DFT results

Q: What does PBE give for CaMnGa3 (space group #123)?
A: The total magnetic moment per atom is 0.2 μ_B/atom.

Task: estimate the PBEsol result for PtPdNi2Si4 (space group #6) (uniaxially strained by +2.25% along [010]).
Answer: electronic density of states near the Fermi level (within about 0.2 eV) 0.232 states/eV per atom, strain energy Es 2.478 meV per atom and σ (uniaxial, tension positive) 2.851 GPa

Q: What does LDA give for L11 NiCu (space group R-3m)?
A: The enthalpy of formation is 0.0 eV atom⁻¹.

Task: estimate the r2SCAN result for SnGeSi2O8 (space group P3) (at 8 GPa) (remark: doubtful).
Answer: hole effective mass mh* harmonically averaged over directions 1.075 m_0

Task: estimate the PBEsol result for anatase TiO2 (uniaxially strained by -1% along [110]) (remark: without LO-TO splitting).
Answer: highest phonon wavenumber at q = 0 (without LO–TO splitting) 632 cm-1
Experimentally, unstrained TiO2 (anatase, I41/amd) has a highest zone-centre phonon of 639 cm⁻¹ (powder, Raman).

Q: What does PBEsol give for cubic perovskite LaAlO3 ((111) in-plane biaxial strain of +3%)?
A: The electron band mass is 0.59 m_0.

Task: estimate the PBEsol result for B2 AuZn ((001) in-plane biaxial strain of -2%).
Answer: electronic density of states near the Fermi level (within about 0.2 eV) 0.235 states/eV per atom, Fermi-surface average of vF 14.51 10⁵ m/s, strain energy Es -1.089 meV per atom and ⟨σ∥⟩ (tension positive) -0.525 GPa

Q: What does PBEsol give for NbMnP (space group #62)?
A: The total magnetic moment per atom is 0.3 μ_B/atom.